Computed values

Crystal & Symmetry & Case & Functional & Remark & Theoretical bandgap energy [eV] & experiment \\
\hline
WSnO5 & No. 107 & at 1.5 GPa & B3LYP & - & 3.85 & - \\
HfZn2GeO6 & No. 146 & - & PBE0@PBE & - & 5.72 & - \\
AlCoBi2O6 & No. 25 & - & LDA & not the ground state & 0.00 & - \\
W3V2 & No. 12 & uniaxial strain ε = +2.4% along [001] & PBE & - & 0.00 & - \\
NbO2 & No. 141 & +1.5% biaxial strain parallel to (001) & WC & - & 0.00 & unstrained NbO2 (I41/a): band gap 0.88 eV \\
Bi2Cd2Te5 & No. 164 & uniaxial strain ε = -0.75% along [1-100] & LDA & - & 0.00 & - \\
NbTaO5 & No. 6 & uniaxial strain ε = +2% along [001] & GW (G0W0 from PBE) & - & 3.49 & - \\
In2ZnTe4 & No. 82 & - & HSE06@PBE & - & 1.58 & band gap 1.4 eV (roughly, a direct gap, at an unstated temperature, by optical absorption) \\
Ge3SiO8 & C2/m & - & r2SCAN & - & 3.11 & - \\
Sb2GeO5 & No. 36 & - & HSE06@PBE & - & 3.38 & - \\
SnGe2O6 & No. 1 & P1 configuration, 67% heteroatomic pairs & PBE & - & 2.55 & - \\
GaCuS2 & No. 123 & uniaxial strain ε = -1.6% along [001] & PBE+D3(BJ) & - & 0.00 & unstrained GaCuS2 (chalcopyrite, I-42d): band gap 2.38 eV (298 K) \\
ordered GaP0.5As0.5 & No. 156 & +3% biaxial strain parallel to (0001) & HSE06@PBE & - & 1.24 & unstrained GaP0.5As0.5 (alloy, F-43m): band gap 2.0 eV (300 K) \\
FeNi & No. 129 & +2% biaxial strain parallel to (110) & r2SCAN & - & 0.00 & - \\
ZnPbSe2 & No. 166 & constrained to the PbZnS2 lattice & AM05 & - & 0.00 & - \\
YAgCs2Br6 & No. 225 & - & PBEsol & - & 3.13 & - \\